According to PET-OMAD-S (machine-learned potential), HfZrCS (P-6m2) has a mean atomic volume of 14.8 Å3/atom. According to HSE, K3H2F (I4/mmm) (remark: without LO-TO splitting) has a highest optical phonon frequency at Γ of 734 1/cm. At the GAM level, ZnTa2O6 (Imm2) shows a CBM effective mass of 0.79 m0. According to r²SCAN, LiBa2CuSb2 (P-6m2) has a computed minimum direct band gap of 0.829 eV. According to GGA-PBEsol, ordered Ge0.125Si0.875C (F-43m) has a mean atomic volume of 10.5 Å3/atom. According to r²SCAN, CdZnSc4O8 (F-43m) has a lowest Γ-point phonon frequency excluding acoustic modes (imaginary reported as negative) of 124.3 1/cm, a lattice thermal conductivity (κxx + κyy + κzz)/3 at 300 K of 9.498 W/(m K) and an average lattice thermal conductivity of the isotopically pure crystal at 300 K of 9.606 W/(m K). At the PET-OMat-S (machine-learned potential) level, Ti2W2Ru (I4/mmm) shows a formation energy of -0.35 eV per atom. At the HSE level, Sr2NiCuSb2 (P-6m2) shows a bulk modulus B of 55 GPa. According to PBEsol+DMFT, Ta5Fe (P4/mmm) ((100) in-plane biaxial strain of -2.4%) has a highest long-lived on-site d-electron moment in the paramagnetic (PM) phase of 0.431 μB, a largest equal-time local magnetic moment of any d shell of 1.823 μB and a quasiparticle mass renormalisation of 1.161. At the WC level, Sr4ZnO5 (I4/mmm) shows a computed minimum direct band gap of 2.256 eV. At the GGA-PBEsol level, Pt5Ni (P4/mmm) (remark: doubtful) shows a magnetic moment of 0.17 Bohr magnetons per atom. At the MACE-MPA-0 (machine-learned potential) level, SrCuN (P4_2/mmc) (remark: without LO-TO splitting) shows a highest optical phonon frequency at Γ of 568 1/cm. According to r²SCAN, Cs3TaS2Se2 (Fmm2) (remark: doubtful) has a hole effective mass mh* harmonically averaged over directions of 2.109 m0. At the PET-MAD-S 1.6 (machine-learned potential) level, cesium dichloroiodide (R-3m) shows a mean atomic volume of 36.1 Å3/atom. When it is measured, the volume is 35.27 Å³/atom (diffraction). According to PET-OMat-S (machine-learned potential), CrNi5 (P4/mmm) has a mean atomic volume of 10.8 Å3/atom. According to evGW@r2SCAN, Ga3BP4 (R3m) (-2% uniaxial strain along [0001]) has a computed minimum direct band gap of 1.708 eV.